Formula, Space group, System, Functional, Remark, Result, experiment
Ta2NbN3, P3, -0.8% uniaxial strain parallel to [11-20], DFT-PBEsol, -, ΔE vs. the undeformed cell 1.055 meV atom⁻¹; uniaxial stress (tension positive) -3.503 GPa, -
BaSrCrO3, Imm2, 3 GPa, DFT-PBEsol, -, density of electronic states g(E) within roughly 0.2 eV on either side of the Fermi level 0.301 states/eV per atom; spin polarization near E_F 55.88 %; max. atomic spin moment m_s 2.602 μ_B, -
N2OI, R-3m, -, rev-vdW-DF2, -, volume per atom 15.5 Å³/atom, -
NiBi2, P31m, -, DFT-PBEsol, -, density ρ 11.31 g/cc; mean nearest-neighbour (NN) spacing 2.640 Å; lattice parameter a 6.257 Å; c lattice constant 6.194 Å; average distance from the Ni site to its 8 nearest neighbors 2.691 Å, -
NbWTe4, P-6m2, -, rVV10, -, frequency of the lowest Γ-point optical mode (negative values denote imaginary frequencies) 21.27 cm-1, -
WHf3O8, Cmmm, -, DFT-PBEsol, -, volume per atom 12.1 Å³/atom, -
Sn3SiGe4, Cm, -0.75% uniaxial strain parallel to [010], DFT-PBEsol, -, lattice parameter a 14.13 Å; b-axis lattice constant 4.174 Å; c lattice constant 7.341 Å; density ρ 5.251 g/cc; mean nearest-neighbour (NN) spacing 2.525 Å; minimum first-shell distance around Ge 2.473 Å, -
MoSeTe, R3m, -, SevenNet-0+D3(BJ) (machine-learned potential), -, frequency of the lowest Γ-point optical mode (negative values denote imaginary frequencies) 95.64 cm-1, -
Fe3Mn6GeSi2, P-3m1, -0.75% biaxial strain in the (0001) plane, MACE-MPA-0 (machine-learned potential), -, volume per atom 11.3 Å³/atom, -
SnMoSe4, Pmma, 2 GPa, optB88-vdW, doubtful, density of electronic states g(E) within roughly 0.4 eV on either side of the Fermi level 0.413 states/eV per atom, -
ZrHfSiGe, Pmmm, -, DFT-PBEsol, -, density of electronic states g(E) within roughly 0.2 eV on either side of the Fermi level 0.430 states/eV per atom; mean Fermi speed 4.212 10⁵ m/s, -
WP, P-6m2, 10 GPa, DFT-PBE, -, volume per atom 14.1 Å³/atom, WP (Pnma) at ambient pressure: volume = 14.39 Å³/atom (diffraction)
Na6CS, P-6m2, at the lattice parameters of Na6CSe, DFT-PBEsol, -, mean nearest-neighbour (NN) spacing 2.687 Å; average distance from the S site to its 11 nearest neighbors 3.141 Å, -
hexagonal ReB2, -, +2% uniaxial strain parallel to [1-100], PET-OMat-S (machine-learned potential), -, ΔE vs. the undeformed cell 7.397 meV atom⁻¹; uniaxial stress (tension positive) 13.03 GPa, -
MgCd2Zn3O6, C222, -0.5% (010) biaxial strain, DFT-PBE, -, reciprocal of the direction-averaged inverse hole effective mass 0.364 m0; ΔE vs. the undeformed cell 0.200 meV atom⁻¹; half-trace of the in-plane stress tensor (compression negative) -0.410 GPa, -
KTaO3, Pm-3m, relaxed from P4/mbm, r²SCAN+rVV10, doubtful: it includes the strain energy of another functional's geometry, enthalpy of formation -3.01 eV atom⁻¹, "formation enthalpy = -1408 kJ/mol (perovskite, powder, calorimetry)"